First-principles data

Ga2Al5P5As2 in Cm
functional: DFT-r2SCAN
a: 17.03 angstrom
lattice parameter b: 3.913 angstrom
c lattice constant: 9.574 angstrom
conventional unit cell angle β: 111.9 °

Mg3Zn3S5Se in Cm
functional: DFT (LDA)
hole eff. mass (directional harmonic avg.): 0.462 m_0

Zr-Co-Ga compound Zr3Co2Ga4 in P-6
functional: DFT-HSE06
density of states within about 0.4 eV of the Fermi energy: 0.360 states/eV per atom

cesium iodate (CsIO3) in Pmn21, (110) surface plane, 15.0 Å slab
functional: DFT-HSE06
computed bandgap: 4.70 eV
experiment: bulk CsIO3 (R3m): band gap = 4.2 eV (powder)

In2Ga2BAs5 in Cm
functional: DFT-PBEsol
Debye temperature Θ_D from the average sound velocity: 310.3 K

indium aluminum antimonide (InAl3Sb4) in R3m
functional: DFT-PBEsol
computed minimum vertical band gap: 0.773 eV

sodium hafnium nitride (NaHf2N3) in P-3m1, K-for-Na substitution, 1-in-4 replacement
functional: DFT-HSE06
computed width of the largest electronic gap close to E_F: 2.928 eV
computed energy gap between occupied and unoccupied states: 2.928 eV

Ti-Co-Au compound Ti3Co2Au3 in P-62m, (10-10) surface plane, 5.9 Å slab
functional: vdW-DF3-opt2
remark: doubtful: it includes the strain energy of another functional's geometry
E_surf: 2.52 J/m^2

Rh-Co compound RhCo in I41/amd, (101) surface plane, 13.0 Å slab
functional: PBEsol+DMFT
largest paramagnetic-state d-shell local moment at long times: 1.465 μB
largest instantaneous d-shell magnetic moment: 1.881 μB
m*/m_band: 2.380

Bi2Sb4S4Te5 in Cm
functional: r²SCAN+rVV10
remark: doubtful: the gap is so narrow that the bands may be inverted
effective mass of electrons: 0.14 m_0

nickel carbide (Ni3C) in P6322
functional: AM05
density of states within about 0.4 eV of the Fermi energy: 0.694 states/eV per atom

MgIn2Se4 in I-42m, (101) surface, 10.3 Å film
functional: DFT-PBEsol
E_surf: 0.49 J/m^2

La3FeC3 in Cmcm, (001) surface, 5.4 Å film
functional: HSE12s
net magnetic moment μ: 0.34 μ_B/atom

LaY3Ru4Pb4Si4 in Cm
functional: DFT-r2SCAN
density of states within about 0.4 eV of the Fermi energy: 0.377 states/eV per atom
alloy formation enthalpy from the P21/m parent compounds LaRuPbSi and YRuPbSi: 6.629 meV per atom

W-Ta-Mo-Al compound W3TaMo2Al2 in Pmm2
functional: DFT-PBEsol
V/N: 15.4 Å³/atom

indium gallium aluminum antimonide (In3Ga3AlSb7) in Cm, neutral In antisite on the Ga site (site 2 of 3), periodic cell with 42 atoms
functional: DFT-r2SCAN
mean outward relaxation of the nearest neighbours around the defect: 0.129 angstrom
maximum host-atom displacement: 0.158 angstrom